Simulation summary

At the PBE level, LaCeBr<sub>6</sub> (P-6) (+3% [0001] uniaxial strain) (remark: doubtful) shows a calculated electronic band gap of 0.0 eV. According to HSE06@PBE, Ge4N4OS (Cm) (-2% biaxial strain in the (001) plane) has a calculated electronic band gap of 4.2 eV. At the PBE+SOC level, SnTaGe2 (P3m1, No. 156) shows a calculated electronic band gap of 0.0 eV. At the PBEsol level, InGaAlN<sub>3</sub> (Imm2) (biaxially strained by +1.2% in the (001) plane) shows a calculated electronic band gap of 1.1 eV. According to SCAN, Ba<sub>2</sub>ZrNbO<sub>6</sub> (Fm-3m) has a calculated electronic band gap of 0.0 eV. At the PBEsol level, MnPtTe<sub>2</sub> (Pmma) (+1% [100] uniaxial strain) shows a calculated electronic band gap of 0.0 eV. According to PBEsol, Pt2Ni2GeSi3 (Pm) (+1.6% biaxial strain in the (001) plane) has a calculated electronic band gap of 0.0 eV. According to PBE, WCr<sub>2</sub>N<sub>3</sub> (P-6m2) has a calculated electronic band gap of 0.0 eV. At the LDA level, Ag<sub>3</sub>CuNi<sub>2</sub>Sn<sub>2</sub> (Pm) (biaxially strained by +2% in the (001) plane) shows a calculated electronic band gap of 0.0 eV. According to B3LYP, TiGeO4 (Cmmm) (+2% biaxial strain in the (100) plane, other dimensions held) has a calculated electronic band gap of 2.9 eV. At the HSE06@PBE level, β-InGaO<sub>3</sub> (ε = -1.5% along [010], all other strain components zero) shows a calculated electronic band gap of 3.4 eV. Experiment gives unstrained InGaO3 (β-Ga2O3 type, C2/m) a band gap of 3.3 eV (approximate). At the HSE03 level, Na<sub>3</sub>AsSe<sub>3</sub> (P2<sub>1</sub>3) (biaxially strained by +1.2% in the (001) plane) shows a calculated electronic band gap of 2.7 eV. At the r²SCAN level, Sr2CaMoO6 (Fm-3m) (at 4.5 GPa) shows a calculated electronic band gap of 2.4 eV. Experimentally, Sr2CaMoO6 (P21/c) at ambient pressure has a band gap of 2.7 eV (powder, diffuse reflectance). At the rev-vdW-DF2 level, PbSi<sub>2</sub>C<sub>2</sub>Sn (P3m1) (-3.6% [0001] uniaxial strain) shows a calculated electronic band gap of 0.0 eV. At the LDA level, YInGaN<sub>3</sub> (I4mm) (remark: doubtful: the gap is so narrow that the bands may be crossed or inverted) shows a calculated electronic band gap of 0.0 eV. At the SCAN level, Si<sub>3</sub>GeSn<sub>2</sub> (P3m1) shows a calculated electronic band gap of 0.0 eV.